Computed values

Task: estimate the PBEsol result for zinc-blende aluminum arsenide [F-43m].
Answer: average high-frequency dielectric constant 9.593
When it is measured, the electronic permittivity is 8.16 (300 K).

Task: estimate the PBE result for NaCl (sodium chloride) [Fm-3m] (cell parameters taken from NaBr).
Answer: average high-frequency dielectric constant 2.349, n_∞ (orientational average) 1.533 and optical anisotropy Δn (n_e − n_o) 0.000
When unstrained NaCl (phase not stated) is measured, the electronic permittivity is 2.34 (4 K) and the refractive index is 1.544 (at 530 nm, 298 K, wavelength approximate).

Task: estimate the PBEsol result for C2SiZr [P63mc] (remark: doubtful).
Answer: average high-frequency dielectric constant 14.55 and n_∞ (orientational average) 3.815

Task: estimate the PBE result for cubic aluminum antimonide (+3% strain applied along the [001] axis).
Answer: average high-frequency dielectric constant 11.91
Experimentally, unstrained AlSb (F-43m) has an electronic permittivity of 10.2 (optical dielectric constant).

Task: estimate the PBEsol result for zinc-blende ZnTe ((110) biaxial strain, ε = +1%) (remark: doubtful).
Answer: average high-frequency dielectric constant 9.123
Experimentally, unstrained ZnTe (F-43m) has an electronic permittivity of 7.3 (optical dielectric constant).

Task: estimate the PBE result for AgBiO2 [P63/mmc].
Answer: average high-frequency dielectric constant 6.478 and n_∞ (orientational average) 2.545

Task: estimate the PBEsol result for Li3Bi [P63/mmc] (remark: doubtful).
Answer: average high-frequency dielectric constant 10.18 and n_∞ (orientational average) 3.191

Task: estimate the PBEsol result for zinc-blende boron phosphide [F-43m].
Answer: average high-frequency dielectric constant 9.339, n_∞ (orientational average) 3.056 and optical anisotropy Δn (n_e − n_o) 0.000
In the lab, it shows an electronic permittivity of 8.2 (zinc-blende) and a refractive index of 3.3 (at 496 nm, 298 K, Brewster angle).

Q: What does LDA give for γ-lithium aluminate?
A: The average high-frequency dielectric constant is 2.780, the n_∞ (orientational average) is 1.667 and the optical anisotropy Δn (n_e − n_o) is -0.020.
As measured, it has a refractive index of 1.6197 (γ, single crystal, at 633 nm, in the basal plane).

Task: estimate the PBE result for alpha-cesium chloride [Pm-3m].
Answer: average high-frequency dielectric constant 2.745, n_∞ (orientational average) 1.657 and optical anisotropy Δn (n_e − n_o) 0.000
In experiments on it, the electronic permittivity is 2.62 (square of refractive index) and the refractive index is 1.626 (cubic, at 1000 nm).

Q: What does r2SCAN give for ordered Mg0.5Zn0.5O [P3m1] ((0001) biaxial strain, ε = +3%)?
A: The average high-frequency dielectric constant is 3.539 and the n_∞ (orientational average) is 1.881.

Q: What does PBEsol give for GaP [R-3m] (-1.5% biaxial strain in the (0001) plane) (remark: doubtful)?
A: The average high-frequency dielectric constant is 12.56 and the n_∞ (orientational average) is 3.543.
When unstrained GaP (F-43m) is measured, the electronic permittivity is 9.1 (300 K) and the refractive index is 3.31 (typical value).

Q: What does PBEsol give for cubic aluminum phosphide?
A: The average high-frequency dielectric constant is 8.322, the n_∞ (orientational average) is 2.885 and the optical anisotropy Δn (n_e − n_o) is 0.000.
In the lab, it shows an electronic permittivity of 7.4 (cubic) and a refractive index of 2.99 (zinc-blende, at 500 nm).

Q: What does PBEsol give for Br2ClIn3 [P-6m2] (remark: doubtful)?
A: The average high-frequency dielectric constant is 6.552.

Q: What does PBE give for ordered YSc0.5In0.5N2 [I-4m2] (remark: doubtful)?
A: The average high-frequency dielectric constant is 10.18 and the n_∞ (orientational average) is 3.190.

Task: estimate the PBE result for SnC (tin carbide) [P63mc] (remark: doubtful).
Answer: average high-frequency dielectric constant 10.58 and n_∞ (orientational average) 3.253

Q: What does PBE+D3(BJ) give for GeS2 (germanium disulfide) [P42/nmc] (remark: doubtful)?
A: The average high-frequency dielectric constant is 6.411 and the n_∞ (orientational average) is 2.532.
In experiments on GeS2 (amorphous), the refractive index is 2.1635 (at 532 nm).

Task: estimate the PBEsol result for chalcopyrite CuAlSe2 [I-42d] (remark: doubtful).
Answer: average high-frequency dielectric constant 8.315 and n_∞ (orientational average) 2.884
Experimentally, it has an electronic permittivity of 6.3 (298 K, from refractive index squared) and a refractive index of 2.6 (chalcopyrite).

Q: What does r2SCAN give for Ga6PN5 [P31m]?
A: The average high-frequency dielectric constant is 6.390.

Q: What does PBEsol give for TiSiO4 [Cmmm] (remark: doubtful)?
A: The average high-frequency dielectric constant is 5.740 and the n_∞ (orientational average) is 2.396.

Q: What does PBEsol give for F6KNaTi [F-43m]?
A: The average high-frequency dielectric constant is 2.070.

Task: estimate the PBE+D3(BJ) result for Se (selenium) [P3121] ((0001) biaxial strain, ε_∥ = +4.5%, ε_⊥ = 0) (remark: doubtful).
Answer: average high-frequency dielectric constant 14.98
In the lab, unstrained Se (P3121) shows an electronic permittivity of 8 (in the basal plane, 298 K, crystalline).

Q: What does PBEsol give for Al6AsP5 [P-4m2] (external pressure of 4 GPa) (remark: doubtful)?
A: The average high-frequency dielectric constant is 8.451.

Task: estimate the PBEsol result for rock-salt lead telluride [Fm-3m] ((001) biaxial strain, ε = +1%) (remark: doubtful).
Answer: average high-frequency dielectric constant 29.34 and n_∞ (orientational average) 5.417
Experiment gives unstrained PbTe (Fm-3m) an electronic permittivity of 32.8 and a refractive index of 5.48 (at 18520 nm).